Computed values

* α-CuInSe2, -3% uniaxial strain along [001]: DFT-PBE (remark: without LO-TO splitting) highest optical phonon frequency at Γ 197 cm^-1 [observed: unstrained CuInSe2 (I-42d): highest zone-centre phonon = 212 cm⁻¹ (unpolarised far-infrared reflectivity)]
* Ga4SeS3 [P3m1, trigonal], -0.8% biaxial strain in the (0001) plane: PBE+D3(BJ) (remark: without LO-TO splitting) highest optical phonon frequency at Γ 355 cm^-1
* AgCl [I41/amd, tetragonal]: DFT-PBEsol (remark: without LO-TO splitting) highest optical phonon frequency at Γ 329 cm^-1 [observed: AgCl (Fm-3m): highest zone-centre phonon = 105 cm⁻¹ (290 K, far-infrared reflection)]
* cubic Cs2SnBr6: DFT (LDA) (remark: without LO-TO splitting) highest optical phonon frequency at Γ 204 cm^-1 [observed: highest zone-centre phonon = 222 cm⁻¹ (298 K, nu3 (t1u) mode)]
* Al6P5As [P3m1]: GFN1-xTB (tight binding) (remark: without LO-TO splitting) highest optical phonon frequency at Γ 431 cm^-1
* geikielite (MgTiO3): MACE-MPA-0 (machine-learned potential) (remark: without LO-TO splitting) highest optical phonon frequency at Γ 698 cm^-1 [observed: highest zone-centre phonon = 714 cm⁻¹ (powder, 293 K, Raman spectroscopy)]
* SbVSe4 [P-6m2, hexagonal]: PBE+D3(BJ) (remark: without LO-TO splitting) highest optical phonon frequency at Γ 308 cm^-1
* Sc3AlGaN5 [Imm2], +2.25% biaxial strain in the (010) plane, other dimensions held: DFT-PBE (remark: without LO-TO splitting) highest optical phonon frequency at Γ 618 cm^-1
* Al2NP [P3m1, trigonal], -1% biaxial strain in the (11-20) plane: PET-OMAD-S (machine-learned potential) (remark: without LO-TO splitting) highest optical phonon frequency at Γ 656 cm^-1
* AuCl [P63mc, hexagonal]: DFT-PBE (remark: doubtful: it relaxed to a cell whose proportions differ from the given one's by over 8%; without LO-TO splitting) highest optical phonon frequency at Γ 288 cm^-1
* HgZnS2 [R3m, rhombohedral], at 6 GPa: PET-MAD-S 1.6+D3(BJ) (machine-learned potential) (remark: without LO-TO splitting) highest optical phonon frequency at Γ 370 cm^-1
* ScTaO4 [I-4m2]: MACE-MPA-0 (machine-learned potential) (remark: without LO-TO splitting) highest optical phonon frequency at Γ 643 cm^-1
* rock salt ScS: PET-OMat-S (machine-learned potential) (remark: without LO-TO splitting) highest optical phonon frequency at Γ 304 cm^-1
* Ag2CuSn [Pmm2]: PET-OMAD-S (machine-learned potential) (remark: without LO-TO splitting) highest optical phonon frequency at Γ 181 cm^-1
* Al4NP2Sb [P-4m2, tetragonal]: PET-OMAD-S (machine-learned potential) (remark: without LO-TO splitting) highest optical phonon frequency at Γ 490 cm^-1
* HfO2 [P42/nmc], +3% biaxial strain in the (001) plane, other dimensions held: DFT-PBEsol (remark: without LO-TO splitting) highest optical phonon frequency at Γ 630 cm^-1 [observed: unstrained HfO2 (P21/c): highest zone-centre phonon = 773 cm⁻¹ (Raman scattering)]
* Al4TeSe2S [R3m]: PET-MAD-S 1.6+D3(BJ) (machine-learned potential) (remark: without LO-TO splitting) highest optical phonon frequency at Γ 451 cm^-1
* BN, 2D sheet: MS2 (remark: without LO-TO splitting) highest optical phonon frequency at Γ 1386 cm^-1
* In2PAs [P-4m2, tetragonal], +3% biaxial strain in the (001) plane: GFN1-xTB (tight binding) (remark: without LO-TO splitting) highest optical phonon frequency at Γ 317 cm^-1
* 2H-AgInO2 [P63/mmc, hexagonal], -2% biaxial strain in the (0001) plane: DFT-PBE (remark: without LO-TO splitting) highest optical phonon frequency at Γ 613 cm^-1 [observed: unstrained AgInO2 (3-layer polytype, R-3m): highest zone-centre phonon = 614 cm⁻¹ (powder, Raman)]
* CdZnS2 [R3m, rhombohedral]: PET-OMAD-S (machine-learned potential) (remark: without LO-TO splitting) highest optical phonon frequency at Γ 322 cm^-1
* hexagonal LaCl3, +3.6% biaxial strain in the (0001) plane: DFT-PBE (remark: without LO-TO splitting) highest optical phonon frequency at Γ 232 cm^-1 [observed: unstrained LaCl3 (P63/m): highest zone-centre phonon = 217 cm⁻¹ (Raman scattering)]
* Na3Cd [Fm-3m, cubic]: DFT (LDA) (remark: without LO-TO splitting) highest optical phonon frequency at Γ 174 cm^-1
* Na3LiI4 [R-3m, rhombohedral]: DFT-PBE (remark: without LO-TO splitting) highest optical phonon frequency at Γ 238 cm^-1